Calculated properties

## AlB2-type CrB$_2$, biaxially strained by +1.5% in the (11$\bar{2}$0) plane
HSE06 results
calculated band gap: 0.00 eV
experiment: unstrained CrB2 (P6/mmm): band gap = 0 eV (a metal, no gap)

## Ni2AgCuIn2 (P3m1), -1% biaxial strain in the (11-20) plane
SevenNet-l3i5 (machine-learned potential) results
average volume per atom: 15.5 Å^3/atom

## intermetallic NbMo$_2$ (Cmcm), 2 GPa
GGA-PBEsol results
lowest q = 0 optical phonon frequency ν$_{opt}$ (minus sign if imaginary): 145.5 cm^-1

## intermetallic CrRe$_3$Fe$_2$Al$_2$ (Fmmm)
HSE06 results
near-Fermi-level density of states (DOS, window half-width ≈ 0.4 eV): 0.300 states/eV per atom
Voigt–Reuss–Hill shear modulus: 158.5 GPa
Young's modulus (Voigt–Reuss–Hill average): 398.9 GPa
maximum phonon frequency at Γ (simulation cell): 431.2 cm^-1
Hill-averaged Poisson ratio: 0.258
longitudinal wave speed c$_L$ in a polycrystal: 6.230 km s⁻¹

## Ti2Ag2C (R-3m)
r²SCAN results
remark: doubtful
electrical resistivity at 300 K: 49.3 μΩ-cm

## intermetallic Ni$_3$Ag$_2$Bi (P$\bar{6}$m2)
r²SCAN results
near-Fermi-level density of states (DOS, window half-width ≈ 0.2 eV): 0.812 states/eV per atom

## SrCaAgAs (strontium calcium silver arsenide) (F$\bar{4}$3m)
HSE06 results
calculated min. direct gap: 0.280 eV

## orthorhombic strontium cadmium oxide SrCdO2 (#62)
GGA-PBEsol results
K$_0$: 104 GPa